HISS predicts that ZnRh4Hf5(110) in P4/mmm (film thickness 9.3 Å) has a computed E_g of 0.00 eV. AM05 gives the (11-20) surface of AgCu3 in R-3m (4.0 Å film) a computed E_g of 0.00 eV. SG4 predicts that Bi2Co2TaSc(100) in Pmn21 (film thickness 8.6 Å) has a computed E_g of 0.17 eV. r²SCAN predicts that potassium azide(11-20) in R-3m (film thickness 6.2 Å) has a computed E_g of 4.23 eV. HSE12s+SOC gives PdMoV2(110) in P4/mmm (film thickness 8.7 Å) a computed E_g of 0.00 eV. rMS-RPBEl predicts that the (110) surface of Fe2PtAu in P4/mmm (7.6 Å film) has a computed E_g of 0.00 eV. HISS+SOC predicts that tetragonal hafnium oxide(101) (film thickness 14.6 Å) has a computed E_g of 6.72 eV. As measured, bulk HfO2 (phase not stated) has a band gap of 5.6 eV. GGA-PBEsol predicts that Sr6Sb3O2 in I4/mmm has a computed E_g of 0.00 eV. r2SCAN+rVV10 predicts that In2GaAl2N5 in F222 has a computed E_g of 1.38 eV. r²SCAN gives RhSc4Mg3 in P4/mmm a computed E_g of 0.00 eV. HSE gives double perovskite ReCaBa2O6 in I4/m a computed E_g of 0.00 eV. vdW-DF-cx predicts that GaInCa3(001) in Cmcm (film thickness 5.3 Å) has a computed E_g of 0.00 eV. HSE predicts that Bi2SbTe(11-20) in R-3m (film thickness 9.2 Å) has a computed E_g of 0.00 eV. HISS gives Sc5PS4(001) in Immm (film thickness 9.1 Å) a computed E_g of 0.00 eV. GGA-PBEsol predicts that a (100)-oriented film of Cu5Pd7 (approximately 7 Å in thickness, {10-10}-oriented in the parent hexagonal frame, lithium in place of the outermost copper) has a computed E_g of 0.00 eV. HISS predicts that a (001)-oriented film of Al2CoHf (thickness ≈ 13 Å, indices referred to the ordered cell, Ga substituted for the outermost Al) has a computed E_g of 0.00 eV. HSE gives the (11-20) surface of Pt2ZnGe2 in P-3m1 (8.6 Å film) a computed E_g of 0.00 eV. LDA gives Bi2RbBr7(110) in P-1 (film thickness 12.7 Å) a computed E_g of 2.17 eV. r²SCAN gives Ag8Y(110) in I4/mmm (film thickness 6.2 Å) a computed E_g of 0.00 eV. r²SCAN gives SnS in I4/m a computed E_g of 1.30 eV. Measurements on SnS (alpha-SnS, orthorhombic Pnma) find a band gap of 1.05 eV. r²SCAN predicts that Al2Au2Y(100) in I4/mmm (film thickness 8.2 Å) has a computed E_g of 0.00 eV. HSE12s gives GaCuNb4C2 in P-6m2 a computed E_g of 0.00 eV. HISS gives the (100) surface of Sc2Ti2Sn2O in I4/mmm (8.2 Å film) a computed E_g of 0.00 eV. HSE gives ordered In0.4Al0.6N(100) in C2 (film thickness 7.3 Å) a computed E_g of 1.46 eV. r²SCAN gives a (001) film of Mg4In5Ga (about 14 Å thick (on the ordered crystal's own axes)) a computed E_g of 0.00 eV. BEEF-vdW gives BiAcK2Te4 in P2/m a computed E_g of 1.38 eV. vdW-DF2 gives Mo2V(010) in Cmcm (film thickness 6.5 Å) a computed E_g of 0.00 eV. r²SCAN predicts that Zn2Cu7(10-10) in P-62m (film thickness 6.0 Å) has a computed E_g of 0.00 eV. GGA-PBEsol gives MgCs2Cl4(100) in I4/mmm (film thickness 12.6 Å) a computed E_g of 4.16 eV. r2SCAN+SOC gives MoNbHf4C4N2 in C2 a computed E_g of 0.00 eV. HSE gives a (110)-oriented film of Al3Zn (thickness ≈ 8 Å, indexed as {100} in the underlying cubic cell, In substituted for the outermost Al) a computed E_g of 0.00 eV. r²SCAN predicts that thorium nitride fluoride(10-10) in R-3m (film thickness 4.6 Å) has a computed E_g of 1.29 eV. In the lab, bulk ThNF (R-3m) shows a band gap of 3.0 eV (approximate experimental value).